Computed values

Formula; Symmetry; Case; Method; Remark; Volume [Å³/atom]; measured
ilmenite AgSbO3; R-3; -; DFT (r2SCAN); -; 13.8; AgSbO3 (Fd-3m): volume = 13.44 Å³/atom (298 K, diffraction)
ordered PbGe0.5Si0.5; R3m; -; DFT (PBEsol); -; 30.4; -
MoCo4Pt; F-43m; +2% biaxial strain parallel to (001); MACE-MPA-0 (machine-learned potential); -; 12.3; -
MnNiCu5; Cm; -; DFT (PBEsol); not the ground state; 11.4; -
LaCrCl2F4; I4/mmm; +2% biaxial strain parallel to (001); r2SCAN+rVV10; -; 23.6; -
VMnPd6; P4/mmm; -; MACE-MPA-0 (machine-learned potential); -; 15.1; -
ordered Sc0.375Ga0.125Al0.5N; Cm; -1% biaxial strain parallel to (010); hybrid DFT (HSE06); -; 11.7; -
Y5ScNi2Zn4; C2/m; -; DFT (PBEsol); -; 20.0; -
CaRuCuSi2; I-4m2; -0.5% biaxial strain in the (001) plane; PET-OMat-S (machine-learned potential); -; 16.5; -
CoNi3GeSi3; R3; -1.5% biaxial strain parallel to (0001); DFT (r2SCAN); -; 11.1; -
NbW2S5Te; Cm; -1% biaxial strain parallel to (010); r2SCAN+D3(BJ); -; 19.4; -
BaPtSn; P213; -; DFT (r2SCAN); -; 30.4; -
Cu6Si; R-3m; -; HISS+SOC; -; 11.9; -
Sr2CuO2ClBr; I4mm; -; GAM; -; 20.4; -
ZnV2O4; I41/amd; +3% biaxial strain in the (100) plane; DFT (PBEsol); -; 10.6; unstrained ZnV2O4 (Fd-3m): volume = 10.62 Å³/atom (diffraction)
Sn2Zn5Se2Te5; R3m; -; PET-OMat-S (machine-learned potential); -; 31.8; -
BeHg3Te4; I-42m; -; DFT (LDA); -; 29.7; -
wurtzite Si0.5Ge0.5; -; -; GFN1-xTB (tight binding); -; 23.2; -
CuAlS2; P42/m; -; DFT (PBEsol); -; 22.4; CuAlS2 (I-42d): volume = 18.38 Å³/atom (diffraction)
MgCdCo2Ni2In2; P-4m2; at 6 GPa; SevenNet-l3i5 (machine-learned potential); -; 14.4; -
ZrTaNbSb; I4/mmm; -; hybrid DFT (HSE06); -; 19.7; -
Ag8Al; I4/mmm; -; PET-OMat-S (machine-learned potential); -; 17.5; -
RbHf2Cl6; P-31m; -; DFT (LDA); -; 26.7; -
FeCoIn; I4mm; -; DFT (PBEsol); -; 13.8; -
Li2PtAl; F-43m; -; PET-OMat-S (machine-learned potential); -; 13.8; volume = 13.47 Å³/atom (diffraction)
CuAgTlAlS4; I-4; -; PET-OMat-S (machine-learned potential); -; 22.2; -
NaAlS2; I-42d; -; DFT (PBEsol); -; 22.2; -
CaPbSeO6; P312; -; DFT (PBEsol); -; 13.2; -
Sc2Ru4GaZn; P4/mmm; -; vdW-DF2; -; 16.3; -
AlSn2TaO6; Fm-3m; -; SevenNet-0 (machine-learned potential); -; 12.2; -
La2Zn3Si; Fmmm; -; hybrid DFT (HSE06); -; 22.9; -
ZrTaGa4; P6/mmm; -; r2SCAN+SOC; -; 16.7; -